DFT results

Calculations on ZrLu2N2S2 (space group P-6m2) with SevenNet-l3i5 (machine-learned potential) yield a lowest optical phonon at the zone centre (negative if imaginary) of -43.17 cm⁻¹.

Calculations on quartz (silica) (space group P3_121) with GGA-PBE (remark: without LO-TO splitting) yield a highest zone-center phonon of 1133 cm⁻¹. In experiments on SiO2 (P3121), the highest zone-centre phonon is 1157 cm⁻¹ (1.5 K, infrared reflectivity fit).

With GGA-PBE, we obtain for a sheet of MoTe2 (+0.5% biaxial strain in its plane) a mean distance to the nearest neighbour of 2.746 Å, a height between the outermost atoms of 3.611 Å, a shortest distance from Mo to its first shell of neighbours of 2.746 Å and a longest distance from Mo to its first shell of neighbours of 2.746 Å.

Calculations on ZnMg2O3 (space group I4/mmm) ([100] axis strained uniaxially by -1.6%) with LDA yield a volume of 9 Å³ per atom.

Calculations on Al2B3Sb5 (space group R3m) with r²SCAN yield a formation energy of 0.3 eV per atom.

Calculations on Be3HgS4 (space group Pm) (P = 4.5 GPa) with GGA-PBEsol (remark: without LO-TO splitting) yield a highest zone-center phonon of 640 cm⁻¹.

Calculations on WS2 (tungsten disulfide) (space group P6_3/mmc) with PBEsol0 yield a computed band gap of 2.1 eV. Measurements on WS2 (P63/mmc) find a band gap of 1.35 eV (2H, bulk).

With MACE-MPA-0+D3(BJ) (machine-learned potential), we obtain for CdHgSe2 (space group Cm) a bulk modulus of 43 GPa.

With PET-OMAD-S (machine-learned potential), we obtain for W2C (ditungsten carbide) (space group P-31m) (under biaxial strain of +1.5% in the (0001) plane) a volume of 13 Å³ per atom.

With r²SCAN, we obtain for VN (vanadium nitride) (space group P6_3/mmc) (P = 9 GPa) a density of states at the Fermi level of 0.448 states/eV per atom.

With GFN1-xTB (tight binding), we obtain for Al2PAs (space group R3m) (under biaxial strain of +3.6% in the (0001) plane) a volume of 23 Å³ per atom.

Calculations on In3PAs2 (space group I-4m2) with PBEsol+D3(BJ) (remark: doubtful: it includes the strain energy of another functional's geometry) yield an energy relative to the C2221 order of 1.728 meV/atom.

With HSE, we obtain for an isolated sheet of InS (indium monosulfide) an electron affinity of 3.4 eV.

Calculations on an isolated sheet of SnO (tin monoxide) (uniaxial strain of +4.8% parallel to the shortest primitive vector, no Poisson relaxation) with GGA-PBE yield an electron affinity of 2.5 eV.

With r²SCAN, we obtain for MoWN2 (space group P-6m2) a density of 12.64 g/cm³, a mean distance to the nearest neighbour of 2.156 Å, a lattice constant a of 2.848 Å and a lattice constant c of 23.03 Å.

Calculations on AlMn7Sc4 (space group P-3m1) ([11-20] axis strained uniaxially by -1%) with GGA-PBEsol yield a volume of 14 Å³ per atom.

With GGA-PBEsol, we obtain for BiPO4 (bismuth phosphate) (space group Cmcm) (under biaxial strain of +2.25% in the (010) plane) a lattice constant a of 7.152 Å, a lattice constant b of 6.273 Å, a lattice constant c of 7.347 Å, a density of 6.125 g/cm³, a mean distance to the nearest neighbour of 1.686 Å and a shortest distance from Bi to its first shell of neighbours of 2.367 Å. Experimentally, unstrained BiPO4 (P21/m) has a density of 6.323 g/cm³.

With optB88-vdW, we obtain for pyrite-type palladium diselenide a density of states within about 0.4 eV of the Fermi level of 0.582 states/eV per atom.

With GGA-PBEsol, we obtain for VTaN2 (space group P3m1) (uniaxially strained by -3% along [0001], zero transverse strain) a density of states within about 0.4 eV of the Fermi level of 0.518 states/eV per atom and a uniaxial stress, positive in tension of -23.83 GPa.

With GGA-PBEsol, we obtain for MnAu (space group Pm-3m) (in the VMn lattice) a density of states within about 0.2 eV of the Fermi level of 1.098 states/eV per atom, a mean Fermi velocity of 3.605 10⁵ m/s, a spin polarisation near the Fermi level of -48.42 %, an elastic constant C11 of 401.5 GPa, an elastic constant C12 of 469.5 GPa and an elastic constant C44 of 226.1 GPa.

With GGA-PBEsol, we obtain for FeB (iron monoboride) (space group Pnma) (ferromagnetic (010) planes stacked antiferromagnetically) a volume of 8 Å³ per atom. When FeB (Pnma) is measured, the volume is 8.23 Å³/atom (300 K, diffraction).

With GGA-PBEsol, we obtain for InBC (space group P-6m2) a formation energy of 0.4 eV per atom.

With GGA-PBE, we obtain for CoPt3Ge2Si2 (space group Pm) a mean distance from the Co site to its 10 nearest neighbours of 2.618 Å.

Calculations on InSc4N5 (space group R-3m) (under biaxial strain of +2% in the (0001) plane) with LDA yield an electron effective mass of 0.38 electron masses.

With LDA+SOC, we obtain for rock-salt tin monoselenide (space group Fm-3m) a volume of 26 Å³ per atom. When it is measured, the volume is 27.27 Å³/atom (diffraction).

With PBE+D3(BJ), we obtain for GaP (gallium phosphide) a computed band gap of 1.7 eV. In experiments on it, the band gap is 2.26 eV (cubic, 300 K).

Calculations on AlGaY2O6 (space group P-6m2) (in the Sc2GaAlO6 lattice) with GGA-PBEsol yield a hole mass (harmonic mean over directions) of 1.188 m_e.

With GGA-PBE, we obtain for orthorhombic bismuth nickelate (space group Pnma) (under biaxial strain of +1% in the (001) plane) a density of states within about 0.4 eV of the Fermi level of 0.465 states/eV per atom.

Calculations on Al2LuScSe6 (space group P2_1/c) with SevenNet-0 (machine-learned potential) yield a lowest optical phonon at the zone centre (negative if imaginary) of 10.72 cm⁻¹.

With GGA-PBE, we obtain for In6PAs4Sb (space group Pm) a volume of 30 Å³ per atom.

Calculations on TlYSn2O6 (space group I-42m) with LDA yield a density of states within about 0.2 eV of the Fermi level of 0.043 states/eV per atom.

Calculations on WTa3C4 (space group C2/c) ([100] axis strained uniaxially by +0.8%) with LDA yield a volume of 11 Å³ per atom.